Simulation summary

evGW@r2SCAN gives Ag3GeF7 (#160) (-1.5% strain applied along the [11-20] axis) a computed Eg of 4.27 eV.
evGW0@PBEsol predicts that C2H8ClNOSn (#2) has a computed Eg of 6.02 eV.
DFT (PBEsol) gives Ni2ZrSb (#225) a computed Eg of 0.00 eV.
DFT (r2SCAN) gives Al3CrCd2O8 (#166) (+1.12% shear deformation between [11-20] and [0001]) a computed Eg of 2.53 eV.
GLLB-SC gives Sn2TiO4 (P42/mbc) a computed Eg of 1.93 eV. Experiment gives it an optical gap of 1.5 eV (roughly, the onset of the photovoltage, at an unstated temperature, by surface photovoltage spectroscopy, on a powder).
r2SCAN+rVV10 gives ZrBaN2 (#129) (-1.5% strain applied along the [001] axis) a computed Eg of 1.39 eV. Measurements on unstrained ZrBaN2 (P4/nmm) find a band gap of 1.97 eV (polycrystal, optical absorption edge).
revTPSS predicts that ordered Mg0.4Zn0.6O (#44) (-4.5% (001) biaxial strain, out-of-plane dimension fixed) has a computed Eg of 1.70 eV. Experiment gives Mg0.4Zn0.6O (alloy, wurtzite, P63mc) an optical gap of 4.35 eV (film, 298 K, approximate, excitonic absorption edge, barrier layers, optical transmittance).
evGW0@r2SCAN predicts that C5FeO5 (#15) (+2% isotropic strain within the (001) plane) has a computed Eg of 6.84 eV.
DFT (PBEsol) gives CsRb3Gd4S8 (R-3m) a computed Eg of 1.78 eV.
hybrid DFT (HSE06) gives chalcopyrite CuBSe2 (at a pressure of 3 GPa) a computed Eg of 2.33 eV.
SCC-DFTB+LJ (tight binding) gives n-butane (C4H10) (-3.6% isotropic strain within the (001) plane) a computed Eg of 12.93 eV.
DFT (PBEsol) gives TiCuSrH6 (#216) a computed Eg of 0.00 eV.